Formula	Space group	Case	Functional	Volume [Å³/atom]	observed
Ba2MgTeO6	Fm-3m	-	PET-OMat-S (machine-learned potential)	14.0	-
hexagonal HfB2	-	biaxial ε∥ = +0.75%, (10-10) plane	DFT-HSE06	10.0	unstrained HfB2 (P6/mmm): volume = 9.90 Å³/atom (diffraction)
Al5P2As3	I-4m2, tetragonal	at 6 GPa	r2SCAN+D4	20.4	-
Rh3Al5	P-6m2	-	DFT-HSE06	14.7	-
intermetallic Ti3Mo2	R-3m, rhombohedral	-	DFT-r2SCAN	16.2	-
Au2KRbSeS	Amm2, orthorhombic	biaxial ε∥ = +0.5%, (001) plane	DFT-r2SCAN	30.6	-
PbBaBO3Br	P3, trigonal	biaxial ε∥ = +1.2%, (0001) plane	DFT-PBEsol	22.6	-
B4P2AsSb	P-4m2, tetragonal	-	PET-OMat-S (machine-learned potential)	13.8	-